Computed values

Compound  Symmetry  Case  Theory  Remark  Result  measured
InRhU  P-62m, hexagonal  -  MS0  -  electronic DOS in a window of about ±0.2 eV centered on the Fermi energy 1.308 states/eV per atom; spin polarization near the Fermi level 43.99 %; maximum local spin moment 1.920 μB  -
C8H5NiS5  P21, monoclinic  -  GGA-PBEsol  -  maximum local spin moment 0.370 μB  -
Al2NiRu2  I4mm, tetragonal  -  r²SCAN  -  unit cell dimension a 2.956 Å; lattice parameter c 14.65 Å; mass per unit volume 8.170 g/cm3; mean NN distance 2.535 Å  -
HfSSe  P63mc  -  rev-vdW-DF2  -  mass per unit volume 6.862 g/cm3; mean NN distance 2.604 Å; unit cell dimension a 3.581 Å; lattice parameter c 12.62 Å; average distance from the Hf site to its 6 nearest neighbors 2.628 Å  -
MgRaAsH  P3m1, trigonal  -  PET-MAD-S 1.6 (machine-learned potential)  -  Hill shear modulus 19.85 GPa; E_VRH 51.10 GPa; elastic tensor component C11 80.46 GPa; elastic tensor component C12 34.02 GPa; elastic tensor component C13 27.32 GPa; elastic tensor component C33 43.13 GPa  -
orthorhombic tridymite (SiO2)  C2221, orthorhombic  +0.8% biaxial strain in the (010) plane  HSE  -  theoretical Eg (direct) 7.386 eV; strain-induced change in total energy 0.011 meV per atom; half-trace of the in-plane stress tensor (compression negative) 0.318 GPa  unstrained SiO2 (P42/mnm): optical gap = 8.75 eV (single crystal, 290 K, optical absorption threshold)
AlHg7  Fm-3m, cubic  -  PBEsol+D3(BJ)-ATM  without LO-TO splitting  top zone-centre optical mode 131 cm-1  -
Cu4Y2As5  I4/mmm, tetragonal  +1.6% uniaxial strain along [110], other dimensions held  HISS  -  electronic DOS in a window of about ±0.4 eV centered on the Fermi energy 0.236 states/eV per atom  -
Au2CaBaAs2  P-3m1, trigonal  -  PET-OMat-S (machine-learned potential)  without LO-TO splitting  top zone-centre optical mode 174 cm-1  -
CdCaPH  P63mc, hexagonal  -  r2SCAN-L  -  harmonic mean of the directional hole effective masses 0.629 mₑ  -
Zn4AuAgPt6  I4/mmm, tetragonal  -  PET-OMat-S (machine-learned potential)  without LO-TO splitting  top zone-centre optical mode 210 cm-1  -
AlCuCo  I4mm, tetragonal  -  PET-OMat-S (machine-learned potential)  -  softest optical mode frequency at q = 0 (negative if unstable) 196.7 cm-1  -